Task: estimate the DFT-PBE result for tetragonal NaAuO (I4/mmm, no. 139).
Answer: mean atomic volume 17.7 Å^3/atom

Q: What does DFT-PBE give for orthorhombic NbPtGe (Pnma, no. 62)?
A: The calculated band gap is 0.00 eV.
In experiments on NbPtGe (Pnma), the band gap is 0 eV (metallic, no gap).

Task: estimate the hybrid DFT (HSE06) result for rhombohedral Ni2O3 (R-3, no. 148).
Answer: magnetic moment per atom 0.00 μB/atom

Task: estimate the r2SCAN+U result for KFe2OF5 (P4/mmm).
Answer: formation energy per atom -2.55 eV per atom

Q: What does DFT (r2SCAN) give for hexagonal Ti2Mn3Si (P63/mmc, no. 194)?
A: The mean atomic volume is 13.3 Å^3/atom.

Task: estimate the DFT (r2SCAN) result for tetragonal Sr2CuO4 (I4/mmm, no. 139).
Answer: mean atomic volume 13.0 Å^3/atom

Task: estimate the DFT (r2SCAN) result for cubic NaGdRhH6 (F-43m, no. 216).
Answer: density 5.44 g/cm3, cohesive energy (E_coh) 3.24 eV per atom and density of states at the Fermi level 0.18 per eV per atom

Task: estimate the DFT (r2SCAN) result for monoclinic CsBeAlF6 (P21/m, no. 11).
Answer: formation energy per atom -3.58 eV per atom

Task: estimate the DFT (r2SCAN) result for orthorhombic LaRu3Si2 (Imma, no. 74).
Answer: largest atomic magnetic moment 0.07 μ_B, μ0M 0.01 T, abs((N_↑ − N_↓)/(N_↑ + N_↓)) at EF 1 % and ferromagnetic stabilization energy relative to the lowest competing magnetic order 0.2 meV per magnetic atom

Q: What does hybrid DFT (HSE06) give for orthorhombic Ba2BiInS5 (Cmc21, no. 36)?
A: The calculated Eg (direct) is 2.77 eV.

Task: estimate the DFT (r2SCAN) result for tetragonal ScMnPd2 (P42/mmc, no. 131).
Answer: magnetic moment per atom 0.00 μB/atom

Task: estimate the hybrid DFT (HSE06) result for hexagonal CaCuP (P63/mmc, no. 194).
Answer: mean atomic volume 18.6 Å^3/atom